Simulation summary

Calculations on Sc2InAl2N5 (R-3m) with PET-MAD-S 1.6 (machine-learned potential) yield an average volume per atom of 10.3 Å³ per atom.

Calculations on β-ZrNCl (ε_biax = -3% in the (0001) plane) with r2SCAN+D3(BJ) yield an average volume per atom of 16.6 Å³ per atom. When unstrained ZrNCl (R-3m) is measured, the volume is 17.29 Å³/atom (diffraction).

Calculations on tetragonal Zn2VP2O9 (#108) with PBE+U yield an average volume per atom of 13.5 Å³ per atom. Experiment gives it a volume of 12.85 Å³/atom (293 K, diffraction).

Calculations on rhombohedral GaBP2 (#160) (ε_biax = -1.5% in the (0001) plane) with PET-OMat-S+D3(BJ) (machine-learned potential) yield an average volume per atom of 15.2 Å³ per atom.

Calculations on orthorhombic AlBP2 (#38) with PBE+D4 yield an average volume per atom of 18.4 Å³ per atom.

With DFT-PBEsol, we obtain for Pd5TlAs (P4/mmm) (-1% uniaxial strain along [100]) an average volume per atom of 16.1 Å³ per atom.

With PBE+D3, we obtain for trigonal InGaAlP3 (#156) an average volume per atom of 22.4 Å³ per atom.

Calculations on trigonal AuCu5Sn6 (#164) (ε_biax = -1.5% in the (10-10) plane) with DFT-PBEsol yield an average volume per atom of 18.7 Å³ per atom.

Calculations on orthorhombic ZrGe (#63) with PET-MAD-S 1.6 (machine-learned potential) yield an average volume per atom of 18.9 Å³ per atom.

Calculations on B20 CoSi with revPBE yield an average volume per atom of 11.0 Å³ per atom.

Calculations on wurtzite GaAs (ε_biax = -1.5% in the (0001) plane) with GFN1-xTB (tight binding) yield an average volume per atom of 23.5 Å³ per atom. Experimentally, unstrained GaAs (F-43m) has a volume of 22.59 Å³/atom (diffraction).

Calculations on Sn2Si2CGe3 (R3m) (-3% biaxial strain in the (0001) plane) with DFT-PBEsol yield an average volume per atom of 20.5 Å³ per atom.

With DFT (LDA), we obtain for 1T-HfSe2 an average volume per atom of 23.3 Å³ per atom.

With PET-OMAD-S (machine-learned potential), we obtain for tetragonal Ta3W2Pt5 (#123) (ε_biax = -2.25% in the (001) plane) an average volume per atom of 15.1 Å³ per atom.

Calculations on orthorhombic ErNiSn (#62) with DFT-PBE yield an average volume per atom of 20.0 Å³ per atom. Experimentally, it has a volume of 19.88 Å³/atom (diffraction).

Calculations on MnFePt6 (I4/mmm) with MACE-MPA-0 (machine-learned potential) yield an average volume per atom of 15.1 Å³ per atom.

With DFT-PBEsol, we obtain for tetragonal Mg2SnSiN4 (#82) (ε_biax = +2% in the (001) plane) an average volume per atom of 12.3 Å³ per atom.

Calculations on trigonal NbWSe4 (#164) with GFN1-xTB (tight binding) yield an average volume per atom of 18.3 Å³ per atom.

With DFT-PBEsol, we obtain for orthorhombic Fe2Co3Pt (#65) (-2% [001] uniaxial strain) an average volume per atom of 11.6 Å³ per atom.

With DFT-PBEsol, we obtain for CdSbSnBr (Pmmn) (+1.5% uniaxial strain along [010]) an average volume per atom of 27.4 Å³ per atom.

With DFT (LDA), we obtain for trigonal CdGe2SiTe5 (#156) (ε_biax = -2.4% in the (0001) plane) an average volume per atom of 25.7 Å³ per atom.

With rev-vdW-DF2, we obtain for Mn2PBr (R3m) (at 3 GPa) an average volume per atom of 17.9 Å³ per atom.

With DFT-PBE, we obtain for orthorhombic WTi2VO8 (#47) an average volume per atom of 10.8 Å³ per atom.

Calculations on Mg4Ir10CoNiB4 (P4/m) with MACE-MPA-0 (machine-learned potential) yield an average volume per atom of 12.8 Å³ per atom.

With SevenNet-l3i5 (machine-learned potential), we obtain for NbSi2 (Cmcm) an average volume per atom of 15.2 Å³ per atom. In the lab, NbSi2 (P6222) shows a volume of 14.60 Å³/atom (diffraction).

Calculations on monoclinic Cd3ZnS2Se2 (#8) with r2SCAN+rVV10 yield an average volume per atom of 25.2 Å³ per atom.

With MACE-MPA-0 (machine-learned potential), we obtain for monoclinic ScAl3O6 (#8) an average volume per atom of 9.9 Å³ per atom.

Calculations on trigonal Hg3In2S6 (#156) with DFT (LDA) yield an average volume per atom of 23.8 Å³ per atom.

With PBE+D3(BJ), we obtain for trigonal HfSeS (#164) (ε_biax = +3% in the (0001) plane) an average volume per atom of 24.0 Å³ per atom.

With DFT-PBE, we obtain for rhombohedral Pb3ZnTe4 (#166) an average volume per atom of 32.3 Å³ per atom.

With DFT-PBEsol, we obtain for monoclinic HfTi3O8 (#10) an average volume per atom of 10.8 Å³ per atom.

With DFT-PBE, we obtain for tetragonal CrMnCuGa (#99) (pressurized to 12 GPa) an average volume per atom of 12.4 Å³ per atom.